MgGaGeN3 [P3m1, No. 156] by r²SCAN => mean atomic volume 11.7 Å3/atom
LaCeNiCu2 [Cmcm, No. 63] by GGA-PBEsol => mean atomic volume 19.7 Å3/atom
Ba2PdGaSiP [Pmm2, No. 25] by r²SCAN+rVV10 => mean atomic volume 25.2 Å3/atom
ordered CuSe0.25S0.75 [P4mm, No. 99] by r²SCAN+rVV10 => mean atomic volume 17.4 Å3/atom
ZnSnP2 [R-3m, No. 166] by r²SCAN+rVV10 => mean atomic volume 22.9 Å3/atom
Li7YZr2N6 [P-31m, No. 162] by r²SCAN => mean atomic volume 10.0 Å3/atom
Rb4U5O15 [P4/mmm, No. 123] by r²SCAN => mean atomic volume 16.6 Å3/atom
NiAu2Ga4Ge2 [P-3m1] by GGA-PBEsol => mean atomic volume 17.6 Å3/atom
Sr3Mg4Sn4 [Immm] by r²SCAN => mean atomic volume 28.4 Å3/atom
Ni9Sn4Te8 [P63/mmc, No. 194] by LDA => mean atomic volume 18.7 Å3/atom
Al5Si [Cmmm, No. 65] by r²SCAN => mean atomic volume 15.5 Å3/atom
B4O3N2 [P31m, No. 157] by r²SCAN => mean atomic volume 10.0 Å3/atom
MgC7 [Cmmm, No. 65] by r²SCAN => mean atomic volume 8.9 Å3/atom
Cu2AlBSe4 [I-4] by HSE => mean atomic volume 19.4 Å3/atom
NaCu3Zn2Sn2Se8 [P-4] by r²SCAN+rVV10 => mean atomic volume 24.0 Å3/atom
6H-RbZnF3 by r²SCAN => mean atomic volume 14.4 Å3/atom; vs experiment: volume 14.50 Å³/atom (diffraction)